DFT results

rVV10 run on CoAsO4 [C2/m], +1.2% isotropic strain within the (100) plane finished: calculated direct gap Eg,dir = 1.129 eV
HISS run on Zr3TiO [Pm-3m] finished: density of states within about 0.2 eV of the Fermi energy = 0.560 states/eV per atom, modulus of rigidity (Hill average) = 93.61 GPa, polycrystalline Young's modulus (Hill) = 231.8 GPa, C11 = 248.6 GPa, C12 = 96.84 GPa, C44 = 107.7 GPa
r2SCAN+rVV10 run on W2GeSi3 [Amm2] finished: volume = 14 Å^3/atom
PBEsol+D3(BJ) run on K3Lu3Se2S4 [C2/m] (remark: doubtful: it includes the strain energy of another functional's geometry) finished: formation energy from the elements = -1.9 eV atom⁻¹
DFT (r2SCAN) run on IrSn2 [Fm-3m] finished: λe-ph = 0.476, electronic mean free path at T = 300 K = 8.475 nm
DFT (r2SCAN) run on InAlSe3 [R3c] finished: effective mass of electrons = 0.08 m_0
PET-OMat-S+D3(BJ) (machine-learned potential) run on AlInGa2As3Sb [Amm2] finished: formation energy from the elements = -0.2 eV atom⁻¹
DFT-PBEsol run on KAuGe2 [P4/mmm] finished: calculated direct gap Eg,dir = 0.321 eV
hybrid DFT (HSE06) run on TiCrSe2 [P-31m] (remark: doubtful) finished: calculated E_gap = 0.0 eV
r2SCAN+rVV10 run on Hf2ZrSnSe8 [C2/m] finished: volume = 26 Å^3/atom
rev-vdW-DF2 run on HfSnS4 [P-3m1], +1.5% biaxial strain in the (0001) plane finished: volume = 23 Å^3/atom
MACE-MPA-0 (machine-learned potential) run on α-Sr2VO4 [I4/mmm] finished: volume = 14 Å^3/atom; vs observed: volume 13.22 Å³/atom (diffraction)
HSEsol run on Sn3GeSi [R3m] finished: calculated E_gap = 0.0 eV
PET-OMat-S (machine-learned potential) run on CsRbNiO2 [Cmcm] finished: K0 = 23 GPa
DD-PBE0 run on CsKLi2ZrSe4 [P2], -3% strain applied along the [100] axis finished: calculated direct gap Eg,dir = 4.190 eV
DFT (r2SCAN) run on CuZn2Ga [P4/mmm] finished: formation energy from the elements = 0.0 eV atom⁻¹